Calculated properties

Calculations on orthorhombic IrNiPtRuSi4 (Ima2) with DFT (r2SCAN) yield a ρ_calc of 10.42 g/cm^3, a mean distance to the closest neighbouring atom of 2.391 Å, a unit cell dimension a of 7.035 Å, a unit-cell parameter b of 5.935 Å, a c-axis lattice parameter of 10.07 Å and an average distance d_avg from Ir to the 6 nearest atoms of 2.474 Å.
Calculations on Hg substituting for Au in a sheet of SnAu2F8 (1 in 6) with HSE12s yield a calculated gap between the highest occupied and lowest unoccupied levels of 2.317 eV, a cell spin magnetic moment of 1 Bohr magnetons and a largest atomic spin magnetic moment of 0.583 Bohr magnetons.
With HISS, we obtain for the (110) surface plane of tetragonal Mo8Ru (I4/mmm) (19.8 Å film) a vacuum work function of 4.9 eV.
With DFT-LDA, we obtain for the (0001) surface plane of rhombohedral Ag3Ga2 (R-3) (10.7 Å film) (remark: doubtful: it includes the strain energy of another functional's geometry) a surface energy of 0.6 J/m².
Calculations on neutral O_i in orthorhombic CaMo2O4 (Cmcm) (42-atom cell, from the pure elements) with AM05 (remark: doubtful: it includes the strain energy of another functional's geometry) yield a formation enthalpy of -1.4 eV.
Calculations on I_S (site 4 of 4) in orthorhombic MoS8TaV2 (Pmm2) (1 in 16) with r2SCAN+D3(BJ) yield a density of electronic states g(E) within roughly 0.4 eV on either side of the Fermi level of 0.340 states/eV per atom, a spin polarisation near the Fermi level of -12.92 %, a cell spin magnetic moment of 3.018 Bohr magnetons and a largest atomic spin magnetic moment of 1.027 Bohr magnetons.
With r2SCAN+D3(BJ), we obtain for the (100) surface plane of orthorhombic BiO5RbSr2 (Immm) (6.3 Å film) an ionisation energy of 4.3 eV.
With optB88-vdW, we obtain for the (100) surface plane of tetragonal Ni2PtRh (I-4m2) (7.3 Å film) a total magnetic moment per atom of 0.5 μB/atom.
Calculations on orthorhombic Ba2OS (Pnnm) with DFT (PBEsol) yield an average volume per atom of 26 Å³/atom.
With DFT (PBEsol), we obtain for F_O (site 1 of 11) in Magnéli phase O11Ti6 (1 in 22) (remark: doubtful) an energy of substitution of 0.5 eV.
Calculations on neutral V_Pd in monoclinic MnO4Pd (P21/c) (36-atom cell) with hybrid DFT (HSE06) (remark: doubtful: a hybrid seldom loses a moment, so this one has probably kept a false state from its start) yield a calculated widest band gap in the vicinity of the Fermi level of 1.061 eV, a calculated gap between the highest occupied and lowest unoccupied levels of 1.061 eV, a cell spin magnetic moment of 0.000 Bohr magnetons and a largest atomic spin magnetic moment of 2.868 Bohr magnetons.
Calculations on neutral V_Mg (next to 4 S) in trigonal MgS2SeZn2 (P3m1) (48-atom cell) with DD-r2SCANH (remark: doubtful) yield a cell spin magnetic moment of 2 Bohr magnetons.
With BLYP, we obtain for Cd substituting for Sc in ScInGaN3 (Cc) (1 in 6) a calculated widest band gap in the vicinity of the Fermi level of 1.776 eV and a calculated gap between the highest occupied and lowest unoccupied levels of 0.000 eV.
With DFT (r2SCAN), we obtain for the (10-11) surface plane of rhombohedral Hf5N4 (R-3m) (8.2 Å film) (remark: doubtful: the cells may differ in a second way, such as a distortion that only some of them made, so their differences needn't come from the stated change) a density of electronic states g(E) within roughly 0.2 eV on either side of the Fermi level of 0.387 states/eV per atom.
With DFT-LDA, we obtain for the (110) surface plane of tetragonal CoCu2Ni3 (P4mm) (3.5 Å film) (remark: doubtful: it includes the strain energy of another functional's geometry) a surface energy of 2.9 J/m².
With DFT (PBEsol), we obtain for orthorhombic Co7Ti2 (Fmmm) a total magnetic moment per atom of 0.8 μB/atom.
Calculations on the (100) surface plane of monoclinic Ba2InMg6 (C2/m) (10.6 Å film) with optB88-vdW (remark: doubtful: it includes the strain energy of another functional's geometry) yield a surface energy of 0.5 J/m².
Calculations on ScNb2B4 (Immm) with vdW-DF3-opt2 (remark: doubtful: it includes the strain energy of another functional's geometry) yield a heat of formation of -0.8 eV per atom.
Calculations on the (11-20) surface plane of hexagonal C2Sc4SeSn (P-6m2) (3.4 Å film) with DFT (r2SCAN) yield a surface energy of 1.2 J/m².
With hybrid DFT (HSE06), we obtain for Mg_Zn in monoclinic CLaZn (C2/m) (1 in 8) (remark: doubtful: it includes the strain energy of another functional's geometry) an energy of substitution of 0.6 eV.
With PBEsol+U, we obtain for monoclinic CaFeO5Sb (C2/c) a largest atomic spin magnetic moment of 4.148 Bohr magnetons.
With DFT (PBEsol), we obtain for a sheet of HfPtS3Se a calculated widest band gap in the vicinity of the Fermi level of 0.866 eV and a calculated gap between the highest occupied and lowest unoccupied levels of 0.866 eV.
Calculations on neutral V_Hf in cubic Fe4HfPt (F-43m) (24-atom cell, from the pure elements) with DFT (PBEsol) yield a formation enthalpy of 5.0 eV.
With DFT (r2SCAN), we obtain for Ca2BiPO6 (Cmc21) a ρ_calc of 4.889 g/cm^3, a mean distance to the closest neighbouring atom of 1.884 Å, a unit cell dimension a of 8.767 Å, a unit-cell parameter b of 11.76 Å, a c-axis lattice parameter of 5.482 Å and an average distance d_avg from P to the 4 nearest atoms of 1.547 Å.
With hybrid DFT (HSE06), we obtain for a neutral Sr vacancy (site 1 of 2) in Sr3ScTi2O9 (P-3m1) (30-atom cell) a density of electronic states g(E) within roughly 0.4 eV on either side of the Fermi level of 0.427 states/eV per atom.
Calculations on orthorhombic GeO2 (Pnma) with PBEsol+D3 yield a calculated band-gap energy of 3.0 eV. Experimentally, GeO2 (rutile, P42/mnm) has a band gap of 4.6 eV (single crystal, spectroscopic ellipsometry).
With evGW0@r2SCAN, we obtain for Cd substituting for S (site 1 of 2) in S (P3221) (5.56% Cd) a calculated widest band gap in the vicinity of the Fermi level of 2.389 eV and a calculated gap between the highest occupied and lowest unoccupied levels of 2.389 eV. Experimentally, undoped S (native sulfur, Fddd) has a band gap of 2.6 eV (approximate).
With r2SCAN-L, we obtain for Ge_As in tetragonal Ag2AsS4Zn (I-4) (1 in 4) (remark: doubtful: the cells may differ in a second way, such as a distortion that only some of them made, so their differences needn't come from the stated change) a density of electronic states g(E) within roughly 0.4 eV on either side of the Fermi level of 0.181 states/eV per atom.
Calculations on the (100) surface plane of monoclinic Fe2Ir (C2/m) (4.2 Å film) with DFT (r2SCAN) yield a mean distance to the closest neighbouring atom of 2.492 Å, a film thickness t from the outermost nuclear positions of 2.843 Å and a minimum distance between any two atoms of 2.467 Å.
Calculations on the (111) surface plane of cubic ordered W0.5Mo0.5 (Fd-3m) (7.3 Å film) with PET-MAD-S 1.6 (machine-learned potential) yield a surface energy of 3.8 J/m².
Calculations on hexagonal In4Ir2Y3 (P-6) with SevenNet-0 (machine-learned potential) yield a polycrystalline shear modulus in the Voigt-Reuss-Hill approximation of 14.79 GPa, a VRH-averaged elastic modulus E of 41.83 GPa, a stiffness matrix element C11 of 100.2 GPa, a stiffness matrix element C12 of 66.35 GPa, a stiffness matrix element C13 of 77.53 GPa and a stiffness matrix element C33 of 88.64 GPa.
With DFT-LDA, we obtain for the (001) surface plane of orthorhombic Cu2InSn (Pmmn) (21.3 Å film) (remark: doubtful: it includes the strain energy of another functional's geometry) a surface energy of 1.0 J/m².